First-principles data

According to r2SCAN, a neutral missing Nb atom (site 1 of 2) in tantalum niobium nitride TaNb₄N₅ in P6̄m2 (40-atom host supercell) has a density of states within about 0.4 eV of the Fermi level of 0.200 states/eV per atom. At the r2SCAN level, the (100) face of titanium vanadium molybdenum nitride Ti₂VMoN₂ in Imm2 (t_film = 4.0 Å) shows a mean distance to the nearest neighbour of 1.977 Å, a distance between the film's outermost nuclei of 2.569 Å and a shortest distance between two atoms of 1.884 Å. According to LDA, an ultrathin sheet of 1T-stannic sulfide (2 layers thick) has a theoretical band gap of 1.3 eV. As measured, SnS2 (P-3m1) has a band gap of 2.27 eV (monolayer). According to rVV10, a substitutional Al impurity at the Pb site in lead bismuth telluride Pb₂Bi₂Te₅ in P3̄m1 (sublattice concentration 1/8) has a substitution energy of 0.3 eV. At the r2SCAN level, Cu substituting for Zn in C15 HfZn2 in Fd-3m (25% Cu) shows a density of states within about 0.4 eV of the Fermi level of 0.938 states/eV per atom. At the PBEsol level, the Ni-Au-In-Bi compound Ni₂AuInBi in P3m1 (remark: without LO-TO splitting) shows a highest zone-center phonon frequency of 196 cm-1. According to PBE, the (010) face of orthorhombic platinum monogermanide (t_film = 3.7 Å) has a density of states within about 0.4 eV of the Fermi level of 0.350 states/eV per atom. According to PBE+D3(BJ), BiSb₃Se₂Te₄ in Cm has a lowest optical phonon at the zone centre (negative if imaginary) of 36.91 cm⁻¹. According to PBEsol, a (0001) film of Gd2O3 (about 12 Å thick, with S for the outermost O) has a theoretical band gap of 1.7 eV. At the PET-MAD-S 1.6+D3(BJ) (machine-learned potential) level, an ultrathin sheet of Mo₂S₃Se in P2₁/m (2 layers thick) shows a cleavage energy of 0.5 J/m2. At the PBE level, the (112̄0) face of Nb₂CO in P6̄m2 (t_film = 7.5 Å) shows a density of states within about 0.2 eV of the Fermi level of 0.641 states/eV per atom. At the rev-vdW-DF2 level, an ultrathin sheet of boron nitride in P6̄m2 (2 layers thick) shows a mean electron effective mass of 0.95 m_e. According to PBE, the (100) face of gallium aluminum phosphide GaAl₂P₃ in I4̄m2 (t_film = 3.9 Å) has a surface energy of 0.7 J/m2. According to RPBE, the Ni-Rh-Cu-Al compound Ni₃RhCu₂Al₂ in Fmm2 (remark: doubtful: it includes the strain energy of another functional's geometry) has an energy of mixing from Ni2CuAl and Rh2CuAl in the Pmm2 structure of 18.25 meV/atom. At the PBE level, the (010) surface of RuTeSe in Pmn21 (6.2 Å film) shows a theoretical band gap of 0.0 eV. According to r2SCAN, a substitutional Hf impurity at the Ta site in tantalum tungsten silicide TaW₂Si₆ in C2/m (sublattice concentration 1/5) has a density of states within about 0.4 eV of the Fermi level of 0.211 states/eV per atom. At the PBEsol level, the (100) face of C54 titanium digermanide (t_film = 5.0 Å) shows a mean distance to the nearest neighbour of 2.513 Å, a distance between the film's outermost nuclei of 3.452 Å and a shortest distance between two atoms of 2.465 Å. According to PBE+D3, an ultrathin sheet of In₂SeS in Pm (2 layers thick) (remark: doubtful) has a hole mass (harmonic mean over directions) of 3.157 m_e. According to PBE, the (100) face of yttrium scandium aluminum nitride YSc₂Al₂N₅ in C2/m (t_film = 18.4 Å) has an electron affinity of 4.6 eV. At the PBE level, a neutral missing O atom (next to 1 P) in Sc₂AsPO₈ in I4̄m2 (48-atom supercell, elemental reference states) shows a formation energy of 4.5 eV. According to rVV10, an ultrathin sheet of indium gallium selenide In₅GaSe₆ in Cm (1-layer slab) has a cleavage energy of 0.3 J/m2. At the r2SCAN level, the Co-Cu compound Co₄Cu in Immm shows a net magnetic moment of 1.4 μB/atom. At the PBE level, a neutral H interstitial in calcium pernitride in I4/mmm (24-atom host supercell) shows a density of states within about 0.4 eV of the Fermi level of 0.459 states/eV per atom. According to PBEsol, GeSiO₄ in Pmmm has a theoretical widest gap near the Fermi level of 2.944 eV and a theoretical gap between filled and empty levels of 2.944 eV. According to revPBE, β-antimony dioxide has a theoretical band gap of 2.2 eV. In the lab, SbO2 (phase not stated) shows an optical gap of 2.95 eV (UV spectroscopy). According to LAK, a substitutional Pb impurity at the Sb site (5-fold site) in lanthanum palladium antimonide LaPd₂Sb₂ in P4/nmm (25% Pb doping) has a density of states within about 0.4 eV of the Fermi level of 0.406 states/eV per atom. According to PBE, the (112̄0) face of magnesium zinc oxide MgZnO₂ in P3m1 (t_film = 8.2 Å) has an ionization energy of 5.7 eV. According to PET-MAD-S 1.6 (machine-learned potential), the hafnium niobium nitride HfNbN₂ in P6̄m2 has a volume of 11 Å³/atom. At the PBE level, F substituting for O (site 1 of 3) in Cd2V2O7 in C2/m (1 in 21) shows a substitution energy of 0.3 eV. According to PBE, a substitutional Ge impurity at the B site in Zn₂BVAs₄ in I4̄ (sublattice concentration 1/4) (remark: doubtful: it includes the strain energy of another functional's geometry) has a substitution energy of -0.8 eV. According to r2SCAN, the Ba-Ga-Au compound BaGa₂Au₃ in P3̄m1 has a density of 10.71 g/cm³, a mean distance to the nearest neighbour of 2.803 Å, a lattice constant a of 4.490 Å, a lattice constant c of 7.709 Å, a mean distance from Ga to its 7 nearest neighbours of 2.768 Å and a mean distance from Au to its 7 nearest neighbours of 2.841 Å. At the PBE level, wurtzite aluminium arsenide (remark: doubtful) shows a volume of 23 Å³/atom. In the lab, AlAs (F-43m) shows a volume of 22.67 Å³/atom (diffraction).